DFT results

Calculations on Zr₃Pd₃PtAs₄ [Cm] with GGA-PBEsol yield a volume of 20.0 Å³/atom.
With r²SCAN, we obtain for MgZrSc₅Sn [Amm2] a volume of 23.2 Å³/atom.
Calculations on BaCoNiP₂ [I4̄m2] with MACE-MPA-0 (machine-learned potential) yield a volume of 18.4 Å³/atom.
Calculations on trititanium aluminide [Pmmn] with EAM (force field) yield a volume of 17.3 Å³/atom. Experimentally, Ti3Al (P63/mmc) has a volume of 16.72 Å³/atom (300 K, diffraction).
With SevenNet-0 (machine-learned potential), we obtain for Pb₈Cd₂SeS₅Te₄ [Cm] a volume of 29.4 Å³/atom.
Calculations on Mo₂Rh₄CoNi [Ima2] with r²SCAN yield a volume of 13.3 Å³/atom.
Calculations on InGaAl₂S₆ [R3] with PET-OMat-S (machine-learned potential) yield a volume of 19.0 Å³/atom.
With PET-MAD-S 1.6 (machine-learned potential), we obtain for BaLa₂Se₃ [P3̄m1] a volume of 30.6 Å³/atom.
With r²SCAN, we obtain for Mg₂PbSe₂Te [Cmc2₁] a volume of 31.7 Å³/atom.
Calculations on CdZn₄Se₄Te [R3m] with r²SCAN yield a volume of 25.0 Å³/atom.
With rev-vdW-DF2, we obtain for VRhMn₂Se₈ [P1̄] a volume of 20.0 Å³/atom.
Calculations on Mg₄CoIr₃Sn₄ [I4̄2m] with GGA-PBEsol yield a volume of 18.9 Å³/atom.
With HSE06+D3, we obtain for Mo2S3Se [Pmc21] a volume of 18.3 Å³/atom.
Calculations on YNi2Al2 [I4/mmm] with r2SCAN+rVV10 yield a volume of 16.0 Å³/atom.
With MEAM (force field), we obtain for MoPd₃ [I4/mmm] a volume of 14.9 Å³/atom.
Calculations on Cr3Si-type Ta₃Pt with r²SCAN yield a volume of 17.3 Å³/atom.
Calculations on Ti₄CrPd₃ [P4/mmm] with r²SCAN yield a volume of 15.1 Å³/atom.
With r²SCAN, we obtain for Zr₃TiMoC₄ [Cm] a volume of 13.2 Å³/atom.
Calculations on YHBrI [R3m] with r2SCAN+D3(BJ) yield a volume of 24.4 Å³/atom.
With HSE06+D3, we obtain for H₂HgNBr [Pmma] a volume of 16.6 Å³/atom.
Calculations on Li₂TlAsSe₂S₂ [Fmm2] with AM05 yield a volume of 23.6 Å³/atom.
With MACE-MPA-0 (machine-learned potential), we obtain for Nb₄InC₂Bi [P6̄m2] a volume of 16.4 Å³/atom.
With GGA-PBEsol, we obtain for BaSrAu₃ [Amm2] a volume of 27.9 Å³/atom.
Calculations on Sc₄AgZn [P4/mmm] with PET-OMat-S (machine-learned potential) yield a volume of 21.6 Å³/atom.
Calculations on NiZr [I4/mmm] with SevenNet-l3i5 (machine-learned potential) yield a volume of 16.6 Å³/atom. As measured, NiZr (Cmcm) has a volume of 16.65 Å³/atom (diffraction).
Calculations on CsRbV2N4 [F-43m] with r²SCAN yield a volume of 17.8 Å³/atom.
With GGA-PBEsol, we obtain for ordered Mo₀.₂₅W₀.₇₅ [Fm3̄m] a volume of 15.6 Å³/atom.
With PET-OMat-S+D3(BJ) (machine-learned potential), we obtain for Hg2Zn3S5 [Imm2] a volume of 21.8 Å³/atom.
With GGA-PBEsol, we obtain for Y4CBi2 [Fmmm] a volume of 25.8 Å³/atom.
With PET-OMat-S (machine-learned potential), we obtain for Y₄As₂SbBi [P2/m] a volume of 27.6 Å³/atom.
Calculations on V₂Sn₂S₃Se₅ [Cm] with rVV10 yield a volume of 22.5 Å³/atom.
With GGA-PBEsol, we obtain for BaAlAs2O8 [P-3m1] a volume of 14.7 Å³/atom.